DFT results

MS0 run on SnNi2MnN [No. 123] finished: computed electronic band gap = 0.0 eV
r2SCAN run on In2AlBP4 [Amm2] finished: computed electronic band gap = 0.5 eV
DD-r²SCANH run on 6H-cadmium diiodide [No. 156] finished: computed electronic band gap = 3.9 eV [experiment: CdI2 (P63mc): band gap = 3.47 eV (an indirect gap, at an unstated temperature, from the absorption edge)]
TASK run on ordered In0.2Al0.8Sb [No. 119], -1.6% biaxial strain in the (001) plane finished: computed electronic band gap = 1.8 eV
ωB97X run on ordered Cd0.8Hg0.2S0.2Te0.8 [No. 160] (remark: doubtful: the k-mesh, or the interpolation on it, may be too coarse) finished: computed electronic band gap = 6.5 eV
LDA+U run on EuNi2Si2 [I4/mmm] finished: computed electronic band gap = 0.0 eV
GW (G0W0 from r²SCAN) run on ordered AgAl0.5Ga0.5STe [No. 1] finished: computed electronic band gap = 2.1 eV
HSE06 run on Li2BaSiTe3Se [No. 8] finished: computed electronic band gap = 1.7 eV
HISS+SOC run on NbVN2 [P3m1], on the lattice of NbAlN2 finished: computed electronic band gap = 0.0 eV
HISS+SOC run on TaHfCSb [No. 186], on the lattice of HfZrCSb finished: computed electronic band gap = 0.0 eV
HISS run on AlY2N3 [No. 71], +0.8% biaxial strain in the (010) plane finished: computed electronic band gap = 2.2 eV
r²SCAN+D3(BJ)-ATM run on ordered TaMo0.5W1.5 [No. 65] finished: computed electronic band gap = 0.0 eV
r2SCAN run on KNbO3 [Amm2], +1.2% biaxial strain in the (001) plane finished: computed electronic band gap = 2.5 eV
B1WC run on ZnHfN2 [P3m1], at 20 GPa finished: computed electronic band gap = 3.4 eV
M06-SX run on ordered BeSn0.5Si0.5P2 [No. 82] finished: computed electronic band gap = 1.8 eV
HSEsol run on cubic perovskite NbBaO3 finished: computed electronic band gap = 0.0 eV